Calculated properties

Cd1 Cs1 Sb1 in P4/nmm, constrained to the CsCdAs lattice by r2SCAN (remark: without LO-TO splitting) => maximum zone-center phonon frequency (no LO-TO splitting) 160 cm^-1
Ge1 Rh1 V1 in F-43m by PBEsol => harmonic average of the effective mass of holes over crystal directions 0.450 m0, G_H 62.00 GPa, polycrystalline Young's modulus (Hill) 167.5 GPa, single-crystal elastic constant C11 246.8 GPa, single-crystal elastic constant C12 158.0 GPa
Ba1 Bi1 in P-6m2 by PBEsol => single-crystal elastic constant C44 17.08 GPa, Poisson's ratio (Hill) 0.295, v_L (polycrystal) 2.662 km/s, transverse elastic wave velocity in the polycrystal 1.434 km/s, Debye temperature Θ_D from the average sound velocity 135.2 K
Al2 B2 N5 Sc1 in Imm2, constrained to the GaAl₂B₂N₅ lattice by HSE06 => calculated minimum direct band gap 3.314 eV
C1 Si7 in I-42m, pressure: 10 GPa by GFN1-xTB (tight binding) => mean atomic volume 17.3 Å³ per atom
gallium(III) nitride in P6₃/mmc by r2SCAN => mean atomic volume 9.6 Å³ per atom [experiment: GaN (P63mc): volume 11.52 Å³/atom (diffraction)]
Ga5Al3N8 in P3m1 by r2SCAN+rVV10 => calculated minimum direct band gap 2.935 eV
Br4 Ge1 Na2 in Cmmm by r2SCAN => conduction-band effective mass 0.58 m0
Ag1 Sc1 Te2 in R3m by HSE06 => calculated minimum direct band gap 1.885 eV
Ca1 Ge2 S3 Sr1 Te1 in Pm by r2SCAN+rVV10 => mean atomic volume 25.7 Å³ per atom
NaLiScMnSe4 in P2/m by PBEsol+DMFT => largest local d moment surviving at long times in the paramagnet 4.078 Bohr magnetons, largest equal-time local magnetic moment of any d shell 4.184 Bohr magnetons
BaSrAlGe in Amm2 by PBEsol => mean atomic volume 32.1 Å³ per atom
Al1 In1 Nb2 O8 in Cm by r2SCAN => v_L (polycrystal) 7.252 km/s, transverse elastic wave velocity in the polycrystal 3.450 km/s, Debye temperature Θ_D from the average sound velocity 490.4 K
Co3 In3 Pd2 in P-62m by r2SCAN => D(E) averaged from about 0.2 eV below to about 0.2 eV above E_F 0.485 states/eV per atom, DOS spin polarization near E_F -31.44 %, max. atomic spin moment m_s 1.744 Bohr magnetons
La3CuGe3 in Imm2, -3% biaxial strain in the (001) plane, other dimensions held by TASK => D(E) averaged from about 0.2 eV below to about 0.2 eV above E_F 0.663 states/eV per atom
H6 Ir1 K2 Na1 in Fm-3m, (110) biaxial strain, ε_∥ = +1.6%, ε_⊥ = 0 by PET-MAD-S 1.6 (machine-learned potential) => total energy per atom referenced to zero strain 1.595 meV/atom, mean in-plane stress (negative in compression) 1.167 GPa
Br1 Cd2 Cl5 Cs2 in Cm by r2SCAN+rVV10 => conduction-band effective mass 0.41 m0
Ni1 Ru2 W1 in P4/mmm, +2% strain applied along the [001] axis by r2SCAN+rVV10 => mean atomic volume 13.3 Å³ per atom
Co5Al in Cmmm by PBEsol (remark: without LO-TO splitting) => maximum zone-center phonon frequency (no LO-TO splitting) 356 cm^-1
ε-Fe2N-type divanadium carbide by HSE06 (remark: doubtful: it includes the strain energy of another functional's geometry) => formation energy -0.64 eV per atom [experiment: V2C (phase not stated): formation enthalpy -147.28 kJ/mol (298 K)]
Ge2 Se3 Sn2 Te1 in Pm by TASK (remark: doubtful) => conduction-band effective mass 0.41 m0
m-hafnium dioxide, -3.6% strain applied along the [100] axis by r2SCAN => lattice parameter a 4.910 Å, lattice parameter b 5.232 Å, c 5.262 Å, density 10.45 g/cm³, average distance from each atom to its closest neighbor 2.053 Å, shortest O nearest-neighbour distance 2.019 Å [experiment: HfO2 (P21/c): a = 5.117, b = 5.175, c = 5.291 Å (on the paper's own axes); unstrained HfO2 (monoclinic, P21/c): density 10050 kg/m³]
La3 Ru1 Zn2 in P4/mmm, (001)-plane biaxial strain: -0.8% by r2SCAN => mean atomic volume 25.0 Å³ per atom
S2 Se1 Sr3 in P-3m1 by PET-MAD-S 1.6 (machine-learned potential) => formation energy -2.47 eV per atom